Calculated properties

Within r²SCAN, Hg5W18O54 [P-62m] is found to have a volume of 14.2 Å³/atom.
Within r²SCAN, the Mn₄Pd₃Pt (213) surface [I4/mmm] is found to have a surface energy of 1.86 J/m2.
SrHfSnS₅ [P2₁2₁2₁] was studied in r²SCAN, where its density equals 4.43 g/cm³, its energy above competing phases equals 53 meV/atom and its cohesive energy equals 4.72 eV/atom.
Within r²SCAN, MnSi₂ [I4/mmm] is found to have a largest atomic moment of 1.43 μB, a magnetisation of 0.00 T, a size of the spin polarisation at Fermi level of 0.00 % and a lead of parallel spins over the best other order of -19.3 meV per magnetic atom.
MnMo2O7 [C2/c] was studied in r²SCAN, where its lead of the best altermagnetic order over the best other equals -9.7 meV per magnetic atom.
Zr3Cd2B4 [R-3m] was studied in r²SCAN, where its calculated band gap equals 0.00 eV.
Within r²SCAN, MgPtSn2 [C2] is found to have a volume of 22.1 Å³/atom.
CrFe4SiB2 [I4/mcm] was studied in r²SCAN, where its density equals 6.83 g/cm³, its cohesive energy equals 5.11 eV/atom and its states at Fermi level equals 0.579 per eV per atom.
Within r²SCAN, MgInN [P2221] is found to have a density of 4.67 g/cm³, an energy above competing phases of 309 meV/atom, a cohesive energy of 3.19 eV/atom and a states at Fermi level of 0.22 per eV per atom.
Ir2WTe6 [C2/c] was studied in r²SCAN+rVV10, where its exfoliation energy equals 20.9 meV/Å².
Mn₂Rh₂S₅ [C2/c] was studied in r²SCAN+rVV10, where its calculated band gap equals 0.42 eV.
Hf₃Ta₂Al₂Si [Cmcm] was studied in r²SCAN, where its energy of formation equals -0.54 eV/atom.
Zn₃In₂O₄ [P-3m1] was studied in r²SCAN, where its density equals 6.29 g/cm³, its energy above competing phases equals 44 meV/atom, its cohesive energy equals 3.68 eV/atom and its states at Fermi level equals 0.07 per eV per atom.
Within r²SCAN+rVV10, YGa(BO3)2 [C2] is found to have a volume of 10.7 Å³/atom.
K3TmSb2 [Ibam] (start: r²SCAN) was studied in GW (G0W0 from r²SCAN) (remark: 4f levels left out), where its calculated band gap equals 2.15 eV.
MnCoB₂ [Pmc2₁] was studied in r²SCAN, where its density equals 7.01 g/cm³, its energy above competing phases equals 63 meV/atom, its cohesive energy equals 5.40 eV/atom and its states at Fermi level equals 0.39 per eV per atom.
Within r²SCAN, Mg₂Fe₂Se₅ [C2/m] is found to have a volume of 21.5 Å³/atom.
NaMgSb [F-43m] was studied in r²SCAN, where its relative energy of the ZrBeSi-type form equals 48 meV per atom.
Within r²SCAN+rVV10, andalusite-type Al₂GeO₅ is found to have a net moment of 0.00 μB/atom.
BiPO₄ [C2/c] was studied in r²SCAN, where its energy of formation equals -2.04 eV/atom. In the lab, BiPO4 (monoclinic, P21/c) shows a formation enthalpy of -1173 kJ/mol.
Within r²SCAN, La₂Mo₂N₅ [P4/mmm] is found to have a density of 7.34 g/cm³, a cohesive energy of 5.94 eV/atom and a states at Fermi level of 0.239 per eV per atom.
Within derived from diffusion Monte Carlo on cohesion (with LDA's fixed nodes) and from the RPA on formation and cohesion (on r²SCAN's orbitals), Li2CaC4 [Pnma] is found to have a shortfall of the RPA's cohesive energy of 0.32 eV per atom.
Within r²SCAN, Cu₂Be₂O₅ [Pmna] is found to have an energy of formation of -1.54 eV/atom.
ZrWTe₄ [P-1] was studied in r²SCAN+rVV10, where its net moment equals 0.00 μB/atom.
Within r²SCAN, Hf3In2Ga [P21] is found to have a volume of 20.6 Å³/atom.
Within r²SCAN+rVV10, NbPd3Te3 [Pmmn] is found to have an energy of formation of -0.44 eV/atom.
Within r²SCAN, Mo₃Al₄B₂ [P-3m1] is found to have a density of 5.63 g/cm³, an energy above competing phases of 224 meV/atom, a cohesive energy of 5.07 eV/atom and a states at Fermi level of 0.42 per eV per atom.
Within r²SCAN+rVV10, Cu5TeS4 [P-3m1] is found to have an energy of formation of -0.24 eV/atom.
Heusler Co₂MnGa was studied in r²SCAN, where its largest atomic moment equals 2.95 μB, its magnetisation equals 1.12 T, its size of the spin polarisation at Fermi level equals 20 % and its lead of parallel spins over the best other order equals 26 meV per magnetic atom. Experiment gives Co2MnGa (Fm-3m) an ordered moment of 3 μB (L21, for Mn) and a saturation moment per atom of 1 μB (L21 full Heusler, single crystal, SQUID magnetometry).
KP₃I₄ [P-1] was studied in r²SCAN+rVV10, where its hole mass in the heaviest direction equals 7.06 mₑ, its holes' distance to the next band at their edge equals 0.28 eV, its holes' least distance to the next band, among the states near their edge equals 0.06 eV and its distance from the holes' edge to the other spin's equals 0.00 eV.
Within r²SCAN+rVV10, La₂SbO₅ [Pc] is found to have a volume of 14.5 Å³/atom.
YRuClO₆ [Pc] was studied in r²SCAN+rVV10, where its energy of formation equals -1.53 eV/atom.